Computed values

| Compound | Space group | System | Theory | Remark | Result | lab value |
|---|---|---|---|---|---|---|
| In2GaAs3 | P3m1 | - | r2SCAN | - | bulk modulus 61 GPa | - |
| Nb3V3Mn2 | R3m | - | PET-OMat-S (machine-learned potential) | - | shear modulus (Hill average) 44.46 GPa; Young's modulus (Hill average) 123.9 GPa; elastic constant C11 248.4 GPa; elastic constant C12 159.0 GPa; elastic constant C13 172.2 GPa; elastic constant C33 236.2 GPa | - |
| ordered Ta0.5Nb0.5N | Pmm2 | +2% (010) biaxial strain | PBE | - | lattice constant a 2.949 Å; lattice constant b 2.927 Å; lattice constant c 5.222 Å; density 11.12 g/cm³; mean distance to the nearest neighbour 2.253 Å; shortest distance from Nb to its first shell of neighbours 2.258 Å | - |
| Sr2SeSO2 | Cc | +1% (001) biaxial strain | PET-MAD-S 1.6+D3(BJ) (machine-learned potential) | - | energy relative to the unstrained cell 1.721 meV/atom; mean in-plane stress, positive in tension 1.211 GPa | - |
| TaSi4C5 | Imm2 | - | PBE | - | density of states within about 0.2 eV of the Fermi level 0.182 states/eV per atom | - |
| Y2CoZn4Pb4 | Pmm2 | +2% (010) biaxial strain | PET-OMat-S (machine-learned potential) | - | energy relative to the unstrained cell 4.336 meV/atom; mean in-plane stress, positive in tension 1.453 GPa | - |
| Na2CoSnO4 | C2/m | -2% biaxial strain in the (001) plane | r2SCAN | - | largest spin moment on one atom 2.550 μB; energy relative to the unstrained cell 6.865 meV/atom; mean in-plane stress, positive in tension -5.015 GPa | - |
| CoPd3 | P4/mmm | 4 GPa | SevenNet-l3i5 (machine-learned potential) | - | volume 14.2 Å³/atom | - |
| GaBPAs | P3m1 | -1.6% (0001) biaxial strain | r2SCAN | - | computed band gap 0.00 eV | - |
| MoRu | P-6m2 | - | PET-OMat-S (machine-learned potential) | - | energy of formation 0.07 eV/atom | - |
| hexagonal molybdenum monophosphide | - | - | vdW-DF-cx | - | volume 14.3 Å³/atom | volume = 14.35 Å³/atom (diffraction) |
| rock-salt lanthanum monosulphide | - | - | PBE+D3 | without LO-TO splitting | top optical phonon 262 cm-1 | - |
| Sr2InVO6 | Fm-3m | - | PBEsol | - | lattice constant a 7.952 Å; density 5.772 g/cm³; mean distance to the nearest neighbour 2.083 Å | - |
| BaMn2As2 | I4/mmm | +1% biaxial strain in the (001) plane | LAK | - | net moment 0.00 μB/atom | - |
| RbLiTa2O6 | Amm2 | -2% (001) biaxial strain | revPBE | - | hole mass (harmonic mean over directions) 1.691 m_e; energy relative to the unstrained cell 11.07 meV/atom; mean in-plane stress, positive in tension -6.761 GPa | - |
| MnNiO2 | P2/m | - | PBEsol | - | computed band gap 0.00 eV | - |